| crystal | space group | case | measured | method | remark | net magnetization [Bohr magnetons per atom] |
|---|---|---|---|---|---|---|
| CuSiO₃ (copper metasilicate) | Pmma, No. 51 | (001)-plane biaxial strain: -2.4%, cell clamped out of plane | - | PBEsol+D3(BJ) | not the ground state | 0.2 |
| VPt₃ | I4/mmm, No. 139 | lattice parameters set to VAg₃ values | unstrained VPt3 (I4/mmm): saturation moment per atom = 0.025 μB (4.2 K, high-field magnetization to 150 kOe) | PBEsol | - | 0.2 |
| TiCo2Al | P4/mmm | on the lattice of TiRu2Al | unstrained TiCo2Al (Fm-3m): saturation moment per atom = 0.185 μB | BLYP | - | 0.3 |
| VSe (vanadium monoselenide) | P6₃/mmc, No. 194 | ε_biax = +2.4% in the (101̄0) plane | - | r2SCAN | not the ground state | 1.5 |
| MgMn₄Se₂Te₃ | I4̄m2, No. 119 | spins antiparallel between neighbouring (100) planes | - | HSE06 | - | 0.0 |
| MnPt₂Co₃ | C2/m, No. 12 | [010] axis strained uniaxially by -0.75% | - | HISS | - | 1.8 |
| MnFe₂PtCo₂ | P4mm, No. 99 | - | - | PBEsol | doubtful | 0.0 |
| Bi3RuMn2O9 | C2/m | - | - | r2SCAN | - | 0.6 |
| Cs₂CrBr₆ | Fm3̄m, No. 225 | [110] axis strained uniaxially by +2% | - | HSE06 | - | 0.2 |
| MoMnPt₄Al₂ | P4mm, No. 99 | - | - | MS0 | - | 0.0 |
| Gd3SbO7 | Cmcm | - | - | HSE06 | - | 1.9 |
| Sr₂RuRhO₆ | R3̄, No. 148 | - | - | PBEsol | - | 0.3 |
| NiAgF₄ | Cmmm, No. 65 | - | - | HSE06 | - | 0.2 |
| hematite (iron(III) oxide) | - | under 10 GPa pressure | Fe2O3 (α (hematite), R-3c) at ambient pressure: saturation moment per atom = 0.002 μB (in a saturating field, along perpendicular to [111], weak ferromagnetic moment of canted antiferromagnet) | HSE12s | doubtful: the result may owe much to the strain of another method's geometry | 0.4 |
| UPdAs₂ | P4/nmm, No. 129 | - | - | mBEEF | - | 0.0 |
| Rb2LiNiF6 | Fm-3m | spins ferromagnetic | - | HSE06 | - | 0.1 |
| TaMnSe₅ | P2₁/m, No. 11 | [010] axis strained uniaxially by +0.75% | - | EV93 | not the ground state | 0.5 |
| Ba2LaRuO6 | R-3 | - | - | r2SCAN+SOC | - | 0.3 |
| paramontroseite vanadium dioxide | Pnma, No. 62 | - | - | SOGGA11 | - | 0.3 |
| Cu2MoBr6 | R-3 | - | - | rev-vdW-DF2 | - | 0.2 |
| MoReS₄ | P6̄m2, No. 187 | under 1 GPa pressure | - | LDA | - | 0.0 |
| MnFe₂PtPd₂ | P4mm, No. 99 | lattice parameters set to MnFe₂PtNi₂ values | - | r2SCAN | - | 0.0 |
| Mn₂AgSnSe₄ | I4̄2m, No. 121 | - | - | revTPSS | - | 0.0 |
| MnNiCl₆ | P3̄1m, No. 162 | - | - | LDA | - | 0.6 |